Computed values

GGA-PBEsol run on antiperovskite La3AlN in Pm-3m, no. 221 finished: energy of formation = -0.79 eV per atom
PET-OMAD-S (machine-learned potential) run on AuGaO2 in R-3m, no. 166 finished: bulk modulus = 167 GPa
MEAM (force field) run on Pt finished: volume = 15.0 Å³ per atom [expt.: volume 15.08 Å³/atom (diffraction)]
r2SCAN meta-GGA run on TaHf2N3 in P-6m2, no. 187, fixed TaNb2N3 cell finished: resistivity from phonons at 300 K (in the basal plane) = 30.96 μΩ cm, resistivity from phonons at 300 K (along c) = 59.17 μΩ cm, electron-phonon coupling constant λ = 0.686, electrons' mean free path at 300 K = 3.268 nm
optB88-vdW run on TaRhCo2 in P4/mmm, no. 123 finished: volume = 12.9 Å³ per atom
r2SCAN meta-GGA run on AlB2-type MgB2 finished: resistivity times mean free path, ρλ (in the basal plane) = 8.629 10⁻¹⁶ Ω m², resistivity times mean free path, ρλ (along c) = 11.04 10⁻¹⁶ Ω m²
GGA-PBEsol run on B1 TiC finished: elastic Debye temperature = 945.0 K [expt.: Debye temperature 940 K (from elastic constants)]
GGA-PBEsol run on IrPtAl2 in P4/mmm, no. 123 finished: resistivity times mean free path, ρλ (mean over directions) = 12.66 10⁻¹⁶ Ω m², resistivity times mean free path, ρλ (in the basal plane) = 17.73 10⁻¹⁶ Ω m², resistivity times mean free path, ρλ (along c) = 8.049 10⁻¹⁶ Ω m², Poisson's ratio (Hill average) = 0.318, longitudinal speed of sound in a polycrystal = 5.113 km/s, transverse speed of sound in a polycrystal = 2.642 km/s
GGA-PBE run on trigonal Mg3Sb2, -3% (0001) biaxial strain finished: volume = 25.9 Å³ per atom [expt.: unstrained Mg3Sb2 (P-3m1): volume 26.18 Å³/atom (diffraction)]
GGA-PBEsol run on B2 RhAl, -0.5% axial strain in the [111] direction finished: density of states within about 0.2 eV of the Fermi level = 0.257 states/eV per atom, mean Fermi velocity = 5.272 10⁵ m/s, Drude plasma energy (mean over directions) = 4.928 eV, Drude plasma energy (in the basal plane) = 4.939 eV, Drude plasma energy (along c) = 4.905 eV, resistivity times mean free path, ρλ (mean over directions) = 16.86 10⁻¹⁶ Ω m²
GGA-PBEsol run on ordered Sn0.5Si0.5O2 in Cmmm, no. 65 finished: shear modulus (Hill average) = 128.5 GPa, Young's modulus (Hill average) = 327.7 GPa, Poisson's ratio (Hill average) = 0.275, longitudinal speed of sound in a polycrystal = 8.396 km/s, transverse speed of sound in a polycrystal = 4.679 km/s
GFN1-xTB (tight binding) run on 2H-SiC in P6_3mc, no. 186, -1% (10-10) biaxial strain finished: computed smallest direct gap = 4.242 eV [expt.: unstrained SiC (cubic, F-43m): smallest direct gap 6.0 eV (300 K)]
GGA-PBEsol run on ScSe in Fm-3m, on the lattice of YSe finished: density of states within about 0.2 eV of the Fermi level = 0.757 states/eV per atom, mean Fermi velocity = 5.555 10⁵ m/s
GGA-PBE run on ScBi in Fm-3m, on the lattice of ScSb finished: computed band gap = 0.00 eV
DFT-LDA run on Zn2SSe in P-4m2, +1.5% biaxial strain in the (001) plane finished: energy relative to the unstrained cell = 2.568 meV/atom, mean in-plane stress, positive in tension = 1.348 GPa
GGA-PBEsol run on In4As3Sb in P3m1 finished: computed band gap = 0.00 eV
GGA-PBEsol run on NaNbS2 in P6_3/mmc, no. 194, -1.5% axial strain in the [0001] direction finished: computed band gap = 0.59 eV
GGA-PBEsol run on GaBAs2 in R3m, no. 160, +1.6% (0001) biaxial strain finished: elastic constant C33 = 213.7 GPa, elastic constant C44 = 58.33 GPa, energy relative to the unstrained cell = 4.979 meV/atom, mean in-plane stress, positive in tension = 3.054 GPa, Poisson's ratio (Hill average) = 0.204, longitudinal speed of sound in a polycrystal = 5.645 km/s
MACE-MPA-0+D3(BJ) (machine-learned potential) run on zinc-blende HgSe, at p = 4 GPa finished: volume = 27.6 Å³ per atom [expt.: HgSe (F-43m) at ambient pressure: volume 28.07 Å³/atom (diffraction)]
r2SCAN meta-GGA run on RbS2 in I4/mmm finished: density of states within about 0.2 eV of the Fermi level = 1.081 states/eV per atom, mean Fermi velocity = 2.566 10⁵ m/s, Drude plasma energy (mean over directions) = 2.820 eV, Drude plasma energy (in the basal plane) = 1.954 eV, Drude plasma energy (along c) = 4.027 eV, resistivity times mean free path, ρλ (mean over directions) = 18.36 10⁻¹⁶ Ω m²
GGA-PBEsol run on WMoC in R3m, no. 160 finished: volume = 12.2 Å³ per atom
GGA-PBEsol run on antifluorite Li2Te in Fm-3m, no. 225, +2.4% axial strain in the [111] direction finished: lattice constant a = 6.482 Å, density = 3.453 g/cm³, mean distance to the nearest neighbour = 2.795 Å, shortest distance from Li to its first shell of neighbours = 2.795 Å, longest distance from Li to its first shell of neighbours = 2.841 Å, mean transverse strain = -0.426 % [expt.: unstrained Li2Te (fluorite, Fm-3m): a = 6.5 Å (X-ray diffraction), density 3.39 g/cm³ (X-ray)]
GGA-PBEsol run on Cs2Sb2Al2O7 in P-3m1, no. 164 finished: volume = 19.4 Å³ per atom
GGA-PBEsol run on ZnGeN2 in R-3m, +2.4% biaxial strain in the (0001) plane finished: volume = 9.8 Å³ per atom [expt.: unstrained ZnGeN2 (Pna21): volume 11.40 Å³/atom (diffraction)]
GGA-PBEsol run on fluorite TiO2 finished: shear modulus (Hill average) = 87.59 GPa, Young's modulus (Hill average) = 237.2 GPa, energy relative to the anatase structure = 255.1 meV/atom, Poisson's ratio (Hill average) = 0.354 [expt.: TiO2 (phase not stated): shear modulus 113.54 GPa (single crystal, 298 K); TiO2 (rutile, P42/mnm): Poisson's ratio 0.27 (isotropic average); TiO2 (tetragonal): Young's modulus 287 GPa (polycrystal, 293 K)]
TPSS run on rutile SnO2 in P42/mnm, +1.5% biaxial strain in the (001) plane finished: volume = 12.6 Å³ per atom [expt.: unstrained SnO2 (P42/mnm): volume 11.92 Å³/atom (diffraction)]
r2SCAN meta-GGA run on TaP in P6_3/mmc, no. 194, fixed VP cell (remark: doubtful) finished: mean Fermi velocity = 4.622 10⁵ m/s
CHGNet 0.3.0 (machine-learned potential) run on AlB2-type ScB2, -0.8% (10-10) biaxial strain finished: lowest optical phonon at the zone centre (negative if imaginary) = 282.9 cm⁻¹
PET-MAD-S 1.6 (machine-learned potential) run on alpha-LiAlO2 in R-3m finished: mean lattice thermal conductivity at 300 K = 24.82 W/(m K), lattice thermal conductivity across the c axis at 300 K = 31.63 W/(m K), lattice thermal conductivity along the c axis at 300 K = 11.21 W/(m K), mean lattice thermal conductivity at 300 K with a single isotope of each element = 25.96 W/(m K) [expt.: LiAlO2 (P41212): thermal conductivity 13.5 W/(m K) (300 K, experimental value quoted from Ortiz et al.)]
GGA-PBEsol run on In3STe2 in P-3m1, no. 164 finished: lowest optical phonon at the zone centre (negative if imaginary) = 60.69 cm⁻¹
GGA-PBEsol run on AlB2-type ZrB2, at p = 10 GPa finished: lattice constant a = 3.120 Å, lattice constant c = 3.460 Å, density = 6.426 g/cm³, mean distance to the nearest neighbour = 2.033 Å, shortest distance from B to its first shell of neighbours = 1.801 Å, longest distance from B to its first shell of neighbours = 1.801 Å [expt.: ZrB2 (P6/mmm) at ambient pressure: a = 3.17, c = 3.53 Å, density 6.17 g/cm³ (ceramic, hot-pressed)]
GGA-PBEsol run on TiNb2 in P-3m1, on the lattice of TiW2 finished: elastic Debye temperature = 315.2 K